Computed values

Task: estimate the B3LYP result for wurtzite ZnS [P6_3mc].
Answer: high-frequency dielectric constant ε∞ 5.15
Measurements on ZnS (phase not stated) find an electronic permittivity of 5.2 (optical dielectric constant).

Q: What does AM05 give for tetragonal FeTe [P4/nmm] (remark: in its own antiferromagnetic order)?
A: The magnetization M is 0.00 Bohr magnetons per atom.

Q: What does optB88-vdW give for B12 Ga3 I1 K3 S12 Sm1 [P6_322]?
A: The formation energy from the elements is -0.86 eV/atom.

Q: What does vdW-DF3-opt2 give for NaYbS2 [R-3m] (remark: in its own antiferromagnetic order)?
A: The magnetization M is 0.00 Bohr magnetons per atom.
Measurements on NaYbS2 (R-3m) find a saturation moment per atom of 0.4 μB (in a saturating field, in the basal plane, high-field magnetization).

Q: What does HSE06+D3 give for akimotoite (MgSiO3)?
A: The mean atomic volume is 8.5 Å³/atom.
As measured, it has a volume of 8.75 Å³/atom (diffraction).

Task: estimate the HSE06 result for L12 LuPd3.
Answer: formation energy from the elements -1.03 eV/atom

Q: What does vdW-DF-cx give for Ge3 Zr5 [P6_3/mcm]?
A: The magnetization M is 0.00 Bohr magnetons per atom.

Task: estimate the CAM-B3LYP result for B2 CsAu (r²SCAN-relaxed geometry).
Answer: calculated bandgap 3.39 eV
Experiment gives it an optical gap of 2.6 eV (CsCl type, 298 K).

Task: estimate the r²SCANh result for fluorite-type BaF2.
Answer: formation energy from the elements -4.22 eV/atom
When it is measured, the formation enthalpy is -287.9 kcal/mol (298 K).

Q: What does BLYP give for orthorhombic HoFeO3 (remark: in its own antiferromagnetic order; 4f moments left out)?
A: The magnetization M is 0.00 Bohr magnetons per atom.
When it is measured, the saturation moment per atom is 0.0082 μB (orthoferrite, in a saturating field, weak ferromagnetic moment of canted antiferromagnet).

Task: estimate the revPBE+D3 result for orthorhombic SnSe [Pnma] (remark: of the electrons alone, at long wavelengths).
Answer: optical refractive index 4.98 and linear birefringence 0.834
Experiment gives it a refractive index of 3.9 (orthorhombic distorted rock salt, 300 K).

Task: estimate the PBE+D3 result for wurtzite AlN [P6_3mc].
Answer: K0 201 GPa
Experimentally, it has a bulk modulus of 202 GPa (wurtzite).